At the AM05 level, wurtzite ZnTe (space group P63mc, hexagonal) (-3% equibiaxial strain in (11-20)) shows a calculated E_g^dir of 1.243 eV. In the lab, ZnTe (P63mc) shows a band gap of 2.3 eV (nanostructure, micro-photoluminescence of single nanowires at room temperature).
According to HSE06+D3, triclinic GeH3F2NOS (space group P-1, triclinic) (at 0.5 GPa) has a calculated E_g^dir of 7.055 eV.
At the rev-vdW-DF2 level, TiBr2Cl (space group Amm2) (+1% biaxial strain in the (100) plane, other dimensions held) (remark: doubtful: the gap is so narrow that the bands may be crossed or inverted) shows a calculated E_g^dir of 0.133 eV.
According to BLYP+D3, cubic BiF3 has a calculated E_g^dir of 3.781 eV.
At the DFT-HSE06 level, ScI3 (space group P63/m) (remark: doubtful: it relaxed to a cell whose proportions differ from the given one's by over 8%) shows a calculated E_g^dir of 2.784 eV.
At the HISS level, rhombohedral KSbF6 (space group R-3, rhombohedral) shows a calculated E_g^dir of 9.117 eV, a m_h* (harmonic average over directions) of 5.357 m_0, a Voigt–Reuss–Hill shear modulus of 5.46 GPa, a modulus of elasticity (Hill average) of 14.29 GPa, an elastic stiffness constant C11 of 22.52 GPa and an elastic stiffness constant C12 of 11.80 GPa.
At the DFT-HSE06 level, trigonal IrLi2CuH6 (space group P-3m1, trigonal) shows a calculated E_g^dir of 3.038 eV.
At the HSE06+D3 level, trigonal Al2MgGeO6 (space group P-3m1, trigonal) (-2.4% equibiaxial strain in (0001)) shows a calculated E_g^dir of 2.334 eV, a strain energy E_s of 18.14 meV atom⁻¹ and a mean in-plane stress (negative in compression) of -11.63 GPa.